Computed values

When 1T-TaSe2 [P-3m1] is calculated with rev-vdW-DF2, the density of states within about 0.2 eV of the Fermi level is 0.514 states/eV per atom and the mean Fermi velocity is 5.334 10⁵ m/s.

We ran HISS on UCo5Si3 [P4/mmm, #123] and found that its theoretical band gap is 0.0 eV.

We ran r2SCAN meta-GGA on FeCo2Pd5 [Cmmm, #65] and found that its magnetic moment is 1.1 μB per atom.

We ran r2SCAN+rVV10 on HfPd5 [Cmmm, #65] (remark: doubtful: it includes the strain energy of another functional's geometry) and found that its formation energy is -0.6 eV per atom.

When Cd3In2Al [Cmmm, #65] is calculated with HSE06 hybrid DFT, the density of states within about 0.2 eV of the Fermi level is 0.371 states/eV per atom.

When FePt3Zn2 [P4/mmm, #123] is calculated with r2SCAN meta-GGA, the formation energy is -0.5 eV per atom.

We ran TM on Al2NP [R3m] (at 8 GPa) and found that its volume is 14 Å³ per atom.

When Co8Pt3 [C2/m, #12] is calculated with SevenNet-0 (machine-learned potential) (remark: without LO-TO splitting), the highest zone-center phonon is 203 cm⁻¹.

When AlCrRh4Ga2 [P4/mmm, #123] is calculated with r2SCAN meta-GGA, the transverse speed of sound in a polycrystal is 3.094 km/s and the elastic Debye temperature is 432.5 K.

We ran HSE06 hybrid DFT on VCoSi [R-3m] and found that its theoretical smallest direct gap is 0.898 eV, its hole mass (harmonic mean over directions) is 0.922 m_e, its shear modulus (Hill average) is 94.64 GPa, its Young's modulus (Hill average) is 245.8 GPa, its elastic constant C11 is 314.3 GPa and its elastic constant C12 is 151.0 GPa.

We ran HSE06 hybrid DFT on PbTi2SnO6 [Fm-3m, #225] (at 4 GPa) and found that its lattice constant a is 7.777 Å, its density is 7.309 g/cm³, its mean distance to the nearest neighbour is 2.105 Å, its shortest distance from O to its first shell of neighbours is 1.944 Å, its longest distance from O to its first shell of neighbours is 1.944 Å and its change in volume is -1.935 %.

We ran HSE06 hybrid DFT on LaLuCu2O4 [P-3m1, #164] and found that its theoretical smallest direct gap is 4.060 eV, its shear modulus (Hill average) is 32.14 GPa, its Young's modulus (Hill average) is 88.28 GPa, its elastic constant C11 is 170.6 GPa, its elastic constant C12 is 67.26 GPa and its elastic constant C13 is 85.54 GPa.

We ran r2SCAN meta-GGA on SrCaPd2Al4Si2 [C2] and found that its formation energy is -0.6 eV per atom.

We ran vdW-DF3-opt1 on Hf4Ru5Ga [P4/mmm] and found that its density of states within about 0.2 eV of the Fermi level is 0.232 states/eV per atom.

When CoCuP [F-43m] is calculated with PET-OMat-S (machine-learned potential), the lowest optical phonon at the zone centre (negative if imaginary) is 216.5 cm⁻¹.

We ran DFT (PBEsol) on EuPtGe3 [I4mm, #107] (on the lattice of EuCoGe3) and found that its magnetic moment is 1.3 μB per atom. As measured, unstrained EuPtGe3 (BaNiSn3-type tetragonal, I4mm) has a saturation moment per atom of 1.3 μB (single crystal, in a saturating field, 1.85 K, magnetisation).